First-principles data

Crystal & Symmetry & Theory & Remark & Result & lab value \\
\hline
PtPdNi2 & R3m & EAM (force field) & - & stiffness matrix element C44 52.81 GPa; isotropic Poisson ratio (VRH) 0.359; v_L (polycrystal) 4.445 km s⁻¹; transverse wave speed c_T in a polycrystalline solid 2.084 km s⁻¹; Debye temperature derived from elastic moduli 297.1 K & - \\
Cu2ZnSnO4 & P-3m1 & MACE-MPA-0 (machine-learned potential) & - & stiffness matrix element C44 17.07 GPa; isotropic Poisson ratio (VRH) 0.377; v_L (polycrystal) 5.214 km s⁻¹; transverse wave speed c_T in a polycrystalline solid 2.317 km s⁻¹; Debye temperature derived from elastic moduli 325.3 K & - \\
Ga3As2Sb & P3m1 & PBE & doubtful & stiffness matrix element C44 31.39 GPa; isotropic Poisson ratio (VRH) 0.262; empirical-model Hv 4.579 GPa; v_L (polycrystal) 4.274 km s⁻¹; transverse wave speed c_T in a polycrystalline solid 2.426 km s⁻¹; Debye temperature derived from elastic moduli 271.7 K & - \\
RuMn2Pd & P4/mmm & PET-OMat-S (machine-learned potential) & doubtful: it relaxed to a cell whose proportions differ from the given one's by over 8% & stiffness matrix element C44 84.94 GPa; highest zone-center phonon frequency of the computed cell 241.8 cm^-1 & - \\
AlMoCo6 & P-6m2 & SevenNet-l3i5 (machine-learned potential) & - & stiffness matrix element C44 69.74 GPa; isotropic Poisson ratio (VRH) 0.361; v_L (polycrystal) 5.859 km s⁻¹; transverse wave speed c_T in a polycrystalline solid 2.732 km s⁻¹; Debye temperature derived from elastic moduli 406.4 K & - \\
Ag2TaNbO6 & R3 & MACE-MPA-0 (machine-learned potential) & - & stiffness matrix element C44 29.55 GPa; isotropic Poisson ratio (VRH) 0.357; v_L (polycrystal) 4.784 km s⁻¹; transverse wave speed c_T in a polycrystalline solid 2.256 km s⁻¹; Debye temperature derived from elastic moduli 324.2 K & - \\
HfZr3WC5 & R3m & PET-OMAD-S (machine-learned potential) & - & stiffness matrix element C44 193.6 GPa; isotropic Poisson ratio (VRH) 0.224; v_L (polycrystal) 6.973 km s⁻¹; transverse wave speed c_T in a polycrystalline solid 4.159 km s⁻¹; Debye temperature derived from elastic moduli 598.6 K & - \\
NbAs & I41md & SevenNet-0 (machine-learned potential) & - & stiffness matrix element C44 37.77 GPa; isotropic Poisson ratio (VRH) 0.354; v_L (polycrystal) 5.146 km s⁻¹; transverse wave speed c_T in a polycrystalline solid 2.448 km s⁻¹; Debye temperature derived from elastic moduli 312.9 K & Debye temperature = 450 K (Weyl semimetal phase, single crystal, calorimetric, thermal relaxation calorimetry) \\